Simulation summary

Crystal  Symmetry  System  Functional  Result  experiment
ordered In0.5Ga0.5S  #187  -  PET-OMat-S+D3(BJ) (machine-learned potential)  Voigt–Reuss–Hill shear modulus 18.15 GPa; aggregate Young's modulus Y (VRH) 45.87 GPa; elastic stiffness coefficient c11 87.86 GPa; elastic stiffness coefficient c12 26.69 GPa; elastic stiffness coefficient c13 11.66 GPa; elastic stiffness coefficient c33 41.08 GPa  -
Zr2Hf2C3N  #160  -  MACE-MPA-0 (machine-learned potential)  Voigt–Reuss–Hill shear modulus 187.6 GPa; aggregate Young's modulus Y (VRH) 456.6 GPa; elastic stiffness coefficient c11 522.4 GPa; elastic stiffness coefficient c12 146.5 GPa; elastic stiffness coefficient c13 146.1 GPa; elastic stiffness coefficient c33 499.8 GPa  -
ordered W0.25Mo0.75S2  #44  -  PET-OMat-S+D3(BJ) (machine-learned potential)  Voigt–Reuss–Hill shear modulus 36.78 GPa; aggregate Young's modulus Y (VRH) 91.46 GPa; Voigt-Reuss-Hill Poisson ratio ν_VRH 0.243  -
wurtzite aluminum arsenide  -  -  DFT-PBE  Voigt–Reuss–Hill shear modulus 38.57 GPa; aggregate Young's modulus Y (VRH) 97.16 GPa; elastic stiffness coefficient c11 124.2 GPa; elastic stiffness coefficient c12 45.18 GPa; elastic stiffness coefficient c13 31.55 GPa  AlAs (F-43m): shear modulus 44 GPa, Young's modulus 116 GPa
ordered Ge0.375Si0.625  #25  -  DFT-PBEsol  Voigt–Reuss–Hill shear modulus 57.54 GPa; aggregate Young's modulus Y (VRH) 140.6 GPa; Voigt-Reuss-Hill Poisson ratio ν_VRH 0.222; Vickers hardness H_V from an empirical formula 8.688 GPa; polycrystalline longitudinal elastic wave velocity v_l 6.736 km s⁻¹  -
CdI2-type nickel dioxide  -  -  PBE+D3(BJ)  Voigt–Reuss–Hill shear modulus 41.05 GPa; aggregate Young's modulus Y (VRH) 102.1 GPa; total-energy difference E − E_R-3m -10.30 meV/atom  -
BaSnPCl  R3m  -  PET-OMat-S (machine-learned potential)  Voigt–Reuss–Hill shear modulus 7.59 GPa; aggregate Young's modulus Y (VRH) 18.73 GPa; elastic stiffness coefficient c11 44.68 GPa; elastic stiffness coefficient c12 18.48 GPa; elastic stiffness coefficient c13 2.18 GPa; elastic stiffness coefficient c33 8.58 GPa  -
Nb4SbAsBi2  #7  -  PET-OMat-S (machine-learned potential)  Voigt–Reuss–Hill shear modulus 51.49 GPa; aggregate Young's modulus Y (VRH) 135.4 GPa  -
AlGaAsSb  #25  -  PET-OMat-S (machine-learned potential)  Voigt–Reuss–Hill shear modulus 32.91 GPa; aggregate Young's modulus Y (VRH) 81.87 GPa; Voigt-Reuss-Hill Poisson ratio ν_VRH 0.244; Vickers hardness H_V from an empirical formula 4.969 GPa; polycrystalline longitudinal elastic wave velocity v_l 4.625 km s⁻¹; transverse wave speed c_T in a polycrystalline solid 2.692 km s⁻¹  -
Al2Sc5Sb7  #12  -  SevenNet-l3i5 (machine-learned potential)  Voigt–Reuss–Hill shear modulus 17.10 GPa; aggregate Young's modulus Y (VRH) 46.39 GPa; Voigt-Reuss-Hill Poisson ratio ν_VRH 0.357; polycrystalline longitudinal elastic wave velocity v_l 3.805 km s⁻¹; transverse wave speed c_T in a polycrystalline solid 1.796 km s⁻¹; Debye temperature from elastic constants 205.0 K  -
NaSb2  Fd-3m  -  PET-OMAD-S (machine-learned potential)  Voigt–Reuss–Hill shear modulus 11.64 GPa; aggregate Young's modulus Y (VRH) 31.75 GPa; elastic stiffness coefficient c11 47.54 GPa; elastic stiffness coefficient c12 34.42 GPa; elastic stiffness coefficient c44 17.09 GPa; Voigt-Reuss-Hill Poisson ratio ν_VRH 0.364  -
tetracobalt nitride  #221  -  PET-OMat-S (machine-learned potential)  Voigt–Reuss–Hill shear modulus 99.38 GPa; aggregate Young's modulus Y (VRH) 258.0 GPa; elastic stiffness coefficient c11 386.7 GPa; elastic stiffness coefficient c12 125.8 GPa; elastic stiffness coefficient c44 82.75 GPa; Voigt-Reuss-Hill Poisson ratio ν_VRH 0.298  -
SrCaGe2O6  #123  -  SevenNet-0 (machine-learned potential)  Voigt–Reuss–Hill shear modulus 108.5 GPa; aggregate Young's modulus Y (VRH) 267.5 GPa; elastic stiffness coefficient c11 286.7 GPa; elastic stiffness coefficient c12 108.7 GPa; elastic stiffness coefficient c13 104.9 GPa; elastic stiffness coefficient c33 290.0 GPa  -
ordered Ge0.2Si0.8C  #119  -  PET-OMat-S (machine-learned potential)  Voigt–Reuss–Hill shear modulus 172.9 GPa; aggregate Young's modulus Y (VRH) 402.0 GPa; elastic stiffness coefficient c11 461.2 GPa; elastic stiffness coefficient c12 18.73 GPa; elastic stiffness coefficient c13 116.6 GPa; elastic stiffness coefficient c33 360.2 GPa  -
CsCl-type CuZr  -  -  EAM (force field)  Voigt–Reuss–Hill shear modulus 40.53 GPa; aggregate Young's modulus Y (VRH) 108.2 GPa; elastic stiffness coefficient c11 134.2 GPa; elastic stiffness coefficient c12 97.30 GPa; elastic stiffness coefficient c44 68.11 GPa; Voigt-Reuss-Hill Poisson ratio ν_VRH 0.335  CuZr (amorphous): shear modulus 31.3 GPa, Young's modulus 83.5 GPa, Poisson's ratio 0.36 (293 K)
TaC  P63/mmc  started as NiAs type  MACE-MPA-0 (machine-learned potential)  Voigt–Reuss–Hill shear modulus 162.2 GPa; aggregate Young's modulus Y (VRH) 422.0 GPa; energy relative to the rock-salt phase 289.6 meV/atom  TaC (Fm-3m): shear modulus 216 GPa (room-temperature experiment of Brown et al. 1966), Young's modulus 560 GPa
ZrSnBa2O6  #123  -  SevenNet-0 (machine-learned potential)  Voigt–Reuss–Hill shear modulus 85.18 GPa; aggregate Young's modulus Y (VRH) 213.7 GPa; elastic stiffness coefficient c11 265.1 GPa; elastic stiffness coefficient c12 80.23 GPa; elastic stiffness coefficient c13 85.77 GPa; elastic stiffness coefficient c33 273.1 GPa  -
ordered In0.5Ga0.5N  #156  -  BLYP  Voigt–Reuss–Hill shear modulus 69.27 GPa; aggregate Young's modulus Y (VRH) 174.1 GPa; elastic stiffness coefficient c11 213.5 GPa; elastic stiffness coefficient c12 77.15 GPa; elastic stiffness coefficient c13 60.59 GPa; elastic stiffness coefficient c33 251.7 GPa  -
Cu2AlB2  Cmmm  -  SevenNet-l3i5 (machine-learned potential)  Voigt–Reuss–Hill shear modulus 27.95 GPa; aggregate Young's modulus Y (VRH) 79.55 GPa; Voigt-Reuss-Hill Poisson ratio ν_VRH 0.423; polycrystalline longitudinal elastic wave velocity v_l 6.115 km s⁻¹; transverse wave speed c_T in a polycrystalline solid 2.233 km s⁻¹; Debye temperature from elastic constants 345.8 K  -
alpha-germanium selenide  -  -  rVV10  Voigt–Reuss–Hill shear modulus 14.58 GPa; aggregate Young's modulus Y (VRH) 37.27 GPa; Voigt-Reuss-Hill Poisson ratio ν_VRH 0.278  -
AlSc2InN4  #156  -  MACE-MPA-0 (machine-learned potential)  Voigt–Reuss–Hill shear modulus 53.75 GPa; aggregate Young's modulus Y (VRH) 143.1 GPa; elastic stiffness coefficient c11 221.6 GPa; elastic stiffness coefficient c12 116.3 GPa; elastic stiffness coefficient c13 107.8 GPa; elastic stiffness coefficient c33 177.6 GPa  -
Sn2Rb2O5  #123  -  SevenNet-l3i5 (machine-learned potential)  Voigt–Reuss–Hill shear modulus 36.78 GPa; aggregate Young's modulus Y (VRH) 94.79 GPa; elastic stiffness coefficient c11 145.9 GPa; elastic stiffness coefficient c12 109.9 GPa; elastic stiffness coefficient c13 33.04 GPa; elastic stiffness coefficient c33 88.88 GPa  -
SnCa4As  #107  -  MACE-MPA-0 (machine-learned potential)  Voigt–Reuss–Hill shear modulus 21.59 GPa; aggregate Young's modulus Y (VRH) 53.85 GPa; elastic stiffness coefficient c11 49.69 GPa; elastic stiffness coefficient c12 25.41 GPa; elastic stiffness coefficient c13 21.75 GPa; elastic stiffness coefficient c33 90.47 GPa  -
BiGaPt6  #123  -  PET-OMAD-S (machine-learned potential)  Voigt–Reuss–Hill shear modulus 44.48 GPa; aggregate Young's modulus Y (VRH) 124.1 GPa; elastic stiffness coefficient c11 238.2 GPa; elastic stiffness coefficient c12 186.3 GPa; elastic stiffness coefficient c13 166.8 GPa; elastic stiffness coefficient c33 253.0 GPa  -